DFT results

orthorhombic SnS [#62], uniaxial [001] strain of -1% by r2SCAN meta-GGA → unit-cell parameter a 11.42 Å, lattice parameter b 3.970 Å, c-axis lattice parameter 4.505 Å, ρ 4.903 g cm⁻³, mean nearest-neighbour distance 2.631 Å, minimum first-shell distance around S 2.631 Å [experiment: SnS (Pnma): a = 11.19, b = 3.98, c = 4.33 Å (295 K, synchrotron powder XRD, on the paper's own axes); unstrained SnS (orthorhombic, Pnma): density = 5.08 g/cm³]
KRbZnSe2 [#46] by DFT-LDA → formation energy from the elements -1.1 eV per atom
K2Sn2PSb [#156] by MACE-MPA-0 (machine-learned potential) → formation energy from the elements -0.3 eV per atom
ilmenite-type MnNiO3 by HSE06 hybrid DFT → computed E_g 3.4 eV [experiment: MnNiO3 (rhombohedral, R-3): band gap = 2.2 eV (nanostructure, UV-visible absorption)]
Ba2Cd2In [#71] by PET-MAD-S 1.6 (machine-learned potential) (remark: without LO-TO splitting) → highest-frequency Γ mode without LO–TO splitting 118 cm⁻¹
SrO2 [Cmcm], +2.25% uniaxial strain along [001] by DFT (PBEsol) → strain energy per atom 3.775 meV/atom, longitudinal stress in uniaxial tension (+) or compression (−) 3.055 GPa
Sc2Pd2Zn [Immm], on the lattice of Sc2Ni2Zn by r2SCAN meta-GGA → mean nearest-neighbour distance 2.514 Å, mean bond length between the Pd site and its 10 nearest neighbours 2.648 Å
VMoF6 [#148], uniaxial [11-20] strain of +2.25% by PBEsol+SOC → largest atomic spin magnetic moment 2.403 μB, largest magnitude of the atomic orbital moment μ_L 0.097 μB
Ir3In [#221] by DFT-LDA (remark: doubtful) → mean Fermi velocity ⟨v_F⟩ 3.233 10⁵ m/s
Cr4C5 [#87] by HSE06 hybrid DFT → min. optical phonon freq. at Γ (imag. as negative) -186.3 cm⁻¹
CsLiCl2 [#129] by HSE06 hybrid DFT → formation energy from the elements -2.0 eV per atom
Ba2MgSb2 [#36] by r2SCAN meta-GGA → ρ 4.645 g cm⁻³, mean nearest-neighbour distance 3.134 Å, unit-cell parameter a 4.918 Å, lattice parameter b 18.43 Å, c-axis lattice parameter 8.561 Å, mean first-shell distance at the Sb site 3.330 Å